First-principles data

AM05 gives GaY₂Ag [Fm-3m] a calculated band gap of 0.00 eV. RS-DDH predicts that YInSc₂Al₂N₆ [Cm] has a calculated band gap of 2.13 eV. DFT-PBEsol predicts that Nb₈Ag [I4/mmm] (-0.5% biaxial strain in the (001) plane) has a calculated band gap of 0.00 eV. DFT-HSE06 predicts that Zn₂Cd₂SeS₃ [P1] has a calculated band gap of 2.13 eV. DSH predicts that Mg₂STe [R3m] has a calculated band gap of 3.11 eV. vdW-DF-cx predicts that Ta₃PtB₄ [Pmmm] has a calculated band gap of 0.00 eV. As measured, unstrained BeSe (adamantine, F-43m) has a band gap of 4.3 eV (300 K). DFT-HSE06 predicts that zinc-blende BeSe (+3% biaxial strain in the (001) plane) has a calculated band gap of 3.19 eV. PBEsol+DMFT predicts that TiCoGe [P-6m2] has a calculated band gap of 0.00 eV. HSE03 predicts that SrMgIn₂Zn₂ [P-3m1] (on the lattice of SrMgAg2Zn2) has a calculated band gap of 0.00 eV. DFT-PBEsol gives La2YInN [P4/mmm] a calculated band gap of 0.00 eV. PBEsol+SOC predicts that La₂GaNiO₆ [R-3] has a calculated band gap of 0.00 eV. As measured, Cu2GeS3 (Cc) has a band gap of 1.59 eV (exciton photoluminescence). DFT-HSE06 gives Cu₂GeS₃ [Imm2] (remark: doubtful) a calculated band gap of 0.75 eV. SCAN+rVV10 gives ZrRuS [F-43m] (remark: doubtful: the gap is so narrow that the bands may be crossed or inverted) a calculated band gap of 0.04 eV. DFT-r2SCAN predicts that CuZn₂BS₄ [I-4] has a calculated band gap of 2.25 eV. GW (G0W0 from HSE06) gives Sn2HfSiO6 [R3] a calculated band gap of 3.63 eV. optB88-vdW predicts that Bi2STeF2 [P3m1] has a calculated band gap of 1.23 eV. GW (G0W0 from HSE06) gives KNa₃C₄N₄ [Pm] a calculated band gap of 10.04 eV. DFT-HSE06 predicts that MoN2F4 [P-1] (at 1 GPa) has a calculated band gap of 2.13 eV. DFT-HSE06 gives ScGaAlN₃ [I4mm] (-1.6% uniaxial strain along [001]) a calculated band gap of 1.95 eV. DFT-HSE06 gives InAl₂N₃ [P-3m1] (at 12 GPa) a calculated band gap of 4.20 eV. Experiment gives Hf2Ga (I4/mcm) a band gap of 0 eV (C16 (Al2Cu type), a metal, no gap). r2SCAN+rVV10+SOC gives Hf₂Ga [I4/mcm] a calculated band gap of 0.00 eV. DFT-HSE06 gives MgYScHfO6 [R3] a calculated band gap of 6.36 eV. DFT-r2SCAN gives GaAl₂P₃ [I-4m2] (+2% biaxial strain in the (001) plane) a calculated band gap of 1.71 eV. DFT (LDA) predicts that Zn₆S₃Se₂Te [P3m1] (-0.75% biaxial strain in the (0001) plane) has a calculated band gap of 0.15 eV. DFT (LDA) gives HfZrS₃Te [Cm] (+1.5% biaxial strain in the (100) plane, other dimensions held) (remark: doubtful: the gap is so narrow that the bands may be crossed or inverted) a calculated band gap of 0.07 eV. DD-r2SCANH+SOC gives Ca₂LaTaO₆ [C2/m] (+1.12% shear strain between [100] and [010]) a calculated band gap of 5.95 eV. ωB97X gives Pb6CdSe7 [I4/mmm] (-0.5% biaxial strain in the (110) plane) (remark: doubtful: the k-mesh, or the interpolation on it, may be too coarse) a calculated band gap of 7.59 eV. DFT-r2SCAN gives Sc3RuAg2 [P4/mmm] (+2% uniaxial strain along [001], other dimensions held) a calculated band gap of 0.00 eV. DFT-HSE06 predicts that Sr₃As₂ [P-3m1] (on the lattice of Ca3As2) has a calculated band gap of 1.13 eV. When unstrained GaN (P63mc) is measured, the band gap is 3.39 eV (bulk). DFT-HSE06 gives wurtzite GaN [P63mc] (-1.2% uniaxial strain along [11-20]) a calculated band gap of 3.23 eV. DFT-HSE06 gives SrY₂Se₄ [Fd-3m] a calculated band gap of 3.17 eV. DFT-HSE06 predicts that Al3Ti3In2 [Amm2] (on the lattice of Mg3Ti3In2) has a calculated band gap of 0.00 eV.